Formula  Symmetry  Case  Functional  Remark  V/N [Å³ per atom]  measured
orthorhombic Sn2In4AgLiSr2  #39  (2,2) superlattice  HSE06  -  27  -
tetragonal Pt2RhRuFe2  #99  (2,2) superlattice  r2SCAN  doubtful  14  -
rhombohedral Ga2ZnCuZr2Hf2  #166  (2,2) superlattice  r2SCAN  -  18  -
monoclinic CrTiLi2Se4  #10  -  r2SCAN  -  19  -
hexagonal MoNbCN  #187  (4,4) superlattice  TM  -  11  -
monoclinic ordered Zr0.5Ti0.5PtSi2  #12  (2,2) superlattice  HSEsol  -  15  -
tetragonal Au3RhHf2  #99  -  r2SCAN  -  18  -
orthorhombic Ir7CoFe4  #65  -  PBEsol  not the ground state  13  -
MoRuCo  P63/mmc  -  PBEsol  -  13  -
monoclinic AlKSb  #12  -  PBEsol  -  32  -
Mo2FeCoIr4  Pmmm  2 + 2 superlattice  r2SCAN  -  13  -
rhombohedral Sn2Pb3Sr3O2  #166  (1,1) superlattice  SevenNet-0 (machine-learned potential)  -  27  -
orthorhombic WZr2SiGe  #26  (2,2) superlattice  r2SCAN  -  17  -
tetragonal FeMnNi2  #123  (1,1) superlattice  MEAM (force field)  not the ground state  12  -
Ga  Cmcm  -  PBEsol  -  18  volume = 18.68 Å³/atom (257 K, diffraction)
rhombohedral Ag2AuPt  #166  (1,1) superlattice  PBEsol  -  16  -